First-principles data

At the MS0 level, BaSrCdLaTe4 in P2/m (remark: doubtful: it includes the strain energy of another functional's geometry) shows an E_f of -1.38 eV/atom. At the SOGGA level, Ta2GaSi in P63/mmc shows a volume of 17.0 Å^3/atom. According to GGA-PBEsol, Co3Ru2 in P4/mmm has a magnetic moment of 0.49 μB/atom. According to HSE06+D3(BJ), C7H5Br2NO2 in P-1 (-1.5% uniaxial strain along [001]) has a calculated bandgap energy of 3.77 eV. According to HSE06+D3, C6HBr2N3O6 in C2 (1.5 GPa) (remark: doubtful) has a hole eff. mass (directional harmonic avg.) of 2.681 m0. At the HSE level, Co2PdSiO4 in Fmm2 (under biaxial strain of -1.5% in the (001) plane) shows a maximum spin magnetic moment on a single atom of 2.623 μB. At the HSE level, stannite Cu2CdSiTe4 (under biaxial strain of -1.2% in the (110) plane) shows an out-of-plane strain normal to (110) of 0.822 %. According to HSE, ScAl6GaAs8 in P3m1 has a volume of 23.5 Å^3/atom. According to GGA-PBEsol, LaLuAl2O6 in P4/mmm has a volume of 10.3 Å^3/atom. At the r²SCAN level, NiCuAl in Imma shows a volume of 12.4 Å^3/atom. According to r²SCAN, ZrNb2Ti3Ge2Si in Amm2 (under biaxial strain of -1.2% in the (010) plane) has a cell parameter a of 3.615 Å, a unit-cell parameter b of 12.08 Å, a c-axis lattice parameter of 6.796 Å, a crystallographic density Dx of 6.645 g/cm³, an average nearest-neighbour interatomic distance of 2.606 Å and a shortest Ge–neighbor distance in the first coordination shell of 2.614 Å. According to HSE, MnFe4Pt3 in Pm (under biaxial strain of -1% in the (001) plane) has a magnetic moment of 0.00 μB/atom. At the MGGAC level, Ti4Si3O in Cmmm shows a density of states N(E) averaged over approximately EF ± 0.2 eV of 0.592 states/eV per atom. According to mBJ, Sr3HfTiMnO9 in P3m1 has a magnetic moment of 0.20 μB/atom. At the HSE06+D3(BJ) level, C16H8Br8GaS4Se8 in C2/c (+1% uniaxial strain along [001]) shows a calculated bandgap energy of 0.00 eV. At the PET-OMat-S (machine-learned potential) level, Gd2PtAl4Si2 in I4/mmm shows an E_f of -0.74 eV/atom. At the GGA-PBEsol level, Sn2HfPbO6 in P4mm shows a volume of 13.8 Å^3/atom. According to HSE, GaB5P6 in P3m1 (-3% biaxial strain in the (10-10) plane) has a calculated bandgap energy of 0.00 eV. At the AM05 level, Fe2Pd3Ni3 in Pm shows a density of states N(E) averaged over approximately EF ± 0.2 eV of 1.048 states/eV per atom, a spin polarization around the Fermi energy of -64.66 % and a maximum spin magnetic moment on a single atom of 2.794 μB. At the GAM level, Ba2MnP2O8 in C2/m (under biaxial strain of +1.6% in the (001) plane) shows a magnetic moment of 0.38 μB/atom. At the HSE level, NbWMn4 in P-3m1 (under biaxial strain of +2% in the (0001) plane) (remark: doubtful: the average over energy may be far from the value at the Fermi level itself, and can even change the other way) shows a density of states N(E) averaged over approximately EF ± 0.4 eV of 0.844 states/eV per atom. In experiments on unstrained Ni2Si (Pnma), the volume is 10.92 Å³/atom (diffraction). At the HSE level, orthorhombic Ni2Si ([010] axis strained uniaxially by +2%) shows a volume of 10.7 Å^3/atom. According to r²SCAN, Ba2TaO4 in I4/mmm ([001] axis strained uniaxially by +0.8%) has a mean lateral strain ε_lat of -0.171 %. According to WC, Sr2FeNbO6 in Fm-3m has a density of states N(E) averaged over approximately EF ± 0.2 eV of 0.566 states/eV per atom, a spin polarization around the Fermi energy of -58.68 % and a maximum spin magnetic moment on a single atom of 1.317 μB.